DFT results

## TbIr2B2 [Fddd]
PBEsol results
electronic DOS in a window of about ±0.2 eV centered on the Fermi energy: 1.653 states/eV per atom
spin polarization near E$_{F}$: -76.01 %
largest on-site spin moment: 5.790 μ_B

## Ge$_{5}$Si$_{2}$ [Cm], As substituting for Si ($\mathrm{As_{Si}}$) (site 3 of 4), 1 out of 12
r2SCAN+SOC results
remark: doubtful: it includes the strain energy of another functional's geometry
substitution energy E$_{sub}$: 0.6 eV

## θ-tantalum mononitride [P-6m2], B substituting for N ($\mathrm{B_{N}}$), 1 out of 18
r2SCAN+SOC results
remark: doubtful: it includes the strain energy of another functional's geometry
substitution energy E$_{sub}$: 3.3 eV

## Pd$_{8}$SbTe$_{2}$(100) slab [C2/m], t$_{film}$ = 7.1 Å
optPBE-vdW results
electronic DOS in a window of about ±0.2 eV centered on the Fermi energy: 0.371 states/eV per atom

## hcp Ru [P63/mmc], Mg substituting for Ru, 1 in 36
BEEF-vdW results
remark: doubtful: it includes the strain energy of another functional's geometry
substitution energy E$_{sub}$: 0.7 eV

## Sn$_{4}$GeSi$_{7}$ [Cm], neutral vacant Si site ($\mathrm{Va_{Si}}$) (site 2 of 7), 36-site supercell
LDA results
electronic DOS in a window of about ±0.4 eV centered on the Fermi energy: 0.175 states/eV per atom

## NbCr [Pm-3m]
WC results
electronic DOS in a window of about ±0.2 eV centered on the Fermi energy: 0.853 states/eV per atom
average v$_{F}$: 5.532 10⁵ m/s

## Pd2InGa [P63/mmc], (11-20) surface, 8.3 Å film
r2SCAN results
average nearest-neighbor distance: 2.563 Å
geometric slab thickness excluding atomic radii: 6.344 Å
shortest nearest-neighbor distance: 2.486 Å

## NiAuSn6 [C2/m], (100) surface, 9.4 Å film
HSE06 results
calculated energy gap: 0.0 eV

## ZrRuSi [Cc], neutral vacant Zr site ($\mathrm{Va_{Zr}}$) (9-fold site), 36-site supercell
r2SCAN results
mean radial shift ⟨Δr⟩ of the defect's first neighbours (negative if inward): -0.109 Å
largest atomic shift in the host crystal: 0.394 Å

## Pb3SeTe2 [Immm], (001) surface, 13.4 Å film
WC results
calculated direct gap E$_{g}$,dir: 0.532 eV

## SrGaBi(100) slab [Pnma], t$_{film}$ = 12.5 Å
r2SCAN results
surface energy per unit area: 0.7 J/m^2

## beta-As2Te3 [R-3m], Li substituting for Te (3-fold site), 1 in 21
r2SCAN+rVV10 results
lattice parameter a: 4.048 Å
c-axis length: 29.55 Å
average distance from the dopant site to its 3 nearest neighbors: 2.947 Å
relative change in volume per atom: -1.099 %

## Cs$_{2}$InCrI$_{3}$Cl$_{3}$ [Fmm2]
PBEsol+U results
largest on-site spin moment: 2.987 μ_B

## scheelite-type scandium vanadate [I4$_{1}$/a], Ti substituting for vanadium ($\mathrm{Ti_{V}}$), 1 out of 8
DD-RSH-CAM results
calculated largest E$_{g}$ near the Fermi energy: 3.748 eV
calculated energy gap between occupied and unoccupied states: 0.000 eV
net μ$_{spin}$ per cell: 1 μ_B
largest on-site spin moment: 0.187 μ_B
measured: undoped ScVO4 (I41/amd): optical gap = 3.49 eV (77 K, lowest band of the luminescence excitation spectrum)

## Ti$_{4}$SnBiN$_{2}$(11-20) slab [P-6m2], t$_{film}$ = 4.8 Å
HSE12 results
remark: doubtful: the k-mesh, or the interpolation on it, may be too coarse
electronic DOS in a window of about ±0.2 eV centered on the Fermi energy: 0.297 states/eV per atom